{"compound": "ordered Cd0.2Zn0.8Se", "space_group": "I-4m2", "method": "r2SCAN with spin-orbit coupling", "band gap with spin-orbit coupling in r2SCAN [eV]": 1.58, "lab value": "Cd0.2Zn0.8Se (alloy, zincblende, F-43m): band gap = 2.37 eV (film, 300 K, spectroscopic ellipsometry)"}